CuGaO2 in R3m, at 6 GPa; SevenNet-l3i5 (machine-learned potential); V/N: 11.8 A^3/atom; vs lab value: CuGaO2 (R-3m) at ambient pressure: volume = 11.32 Å³/atom (diffraction)
Sr₂HfZrO₆ in P2₁/c, (001) in-plane biaxial strain of +0.8%; PBE; ΔE vs. the undeformed cell: 1.416 meV atom⁻¹; mean in-plane stress σ∥ (positive = tensile): 2.250 GPa
Sn5S3Te2 in I4/mmm; r2SCAN; V/N: 27.7 A^3/atom
PbSi7 in I-42m; PET-MAD-S 1.6 (machine-learned potential); GH: 44.88 GPa; Hill Young's modulus EH: 112.4 GPa; elastic stiffness coefficient c11: 119.9 GPa; elastic stiffness coefficient c12: 52.92 GPa; elastic stiffness coefficient c13: 54.09 GPa; elastic stiffness coefficient c33: 118.8 GPa
SrMgBr₄ in P4/mmm; PBE; electron band mass: 0.32 m_0
PdMnSb in I4̄m2; PET-OMat-S (machine-learned potential) (remark: not the ground state; doubtful); formation energy per atom: -0.28 eV/atom
CoMnAs2 in Pmn21, at 12 GPa; PBE; net magnetic moment μ: 0.23 μ_B/atom
spinel MgGa2O4 in Fd-3m, -3% biaxial strain in the (001) plane, other dimensions held; PBE; computed minimum direct band gap: 3.310 eV
NiCuAl₂ in P4mm; PBE; formation energy per atom: -0.33 eV/atom
GaAlPSb in Pmm2; PBE; lowest ω_opt(Γ) (< 0 if imaginary): 91.04 1/cm
InAlSb2 in P-4m2; PET-MAD-S 1.6 (machine-learned potential); energy relative to the Cm phase: -236.8 meV atom⁻¹
ordered Zr₀.₂₅Ti₀.₇₅O₂ in Cmmm; GFN1-xTB (tight binding); electron band mass: 1.58 m_0